r²SCAN+rVV10 predicts that ordered Rb₀.₅K₀.₅YTiSnO₆ (P2₁, no. 4) has a total magnetic moment per atom of 0.00 Bohr magnetons per atom.
r²SCAN gives Rb₂La₂Ti₃O₁₀ (P2₁/c, no. 14) a density ρ of 5.38 g cm⁻³, a decomposition energy (negative if stable) of -28 meV atom⁻¹ and an atomization energy per atom of 6.36 eV atom⁻¹.
an estimate of Ce³⁺'s light (PBEsol ΔSCF and a learned potential's force constants, scaled to measurement) gives BaMg₂GaAlN₄ (I-4, no. 82) an estimated Ce³⁺ 5d→4f emission energy of 2.27 eV.
GW (G0W0 from r²SCAN) predicts that Li₂CdSe₂ (P4₂/nmc, no. 137) (start: r²SCAN) has a calculated electronic band gap of 3.08 eV.
r²SCAN+rVV10 predicts that Ba₂PdH₄(10-2) surface (P2₁/c, no. 14) has an ionization potential of 3.68 eV.
r²SCAN+rVV10 predicts that Cs₃Al₂H₃F₆ (R-3c, no. 167) has a formation energy from the elements of -2.54 eV atom⁻¹.
r²SCAN predicts that LaCo2Al2 (I4/mmm) has a density ρ of 6.06 g cm⁻³, a decomposition energy (negative if stable) of 85 meV atom⁻¹ and an atomization energy per atom of 4.46 eV atom⁻¹.
Experimentally, Bi2O3 (monoclinic, P21/c) has a density of 9.04 g/cm³ and a cohesive energy of 3.573 eV per atom (0 K). r²SCAN gives Bi2O3 (Fd-3m) a density ρ of 8.54 g cm⁻³, a decomposition energy (negative if stable) of 36 meV atom⁻¹ and an atomization energy per atom of 3.86 eV atom⁻¹.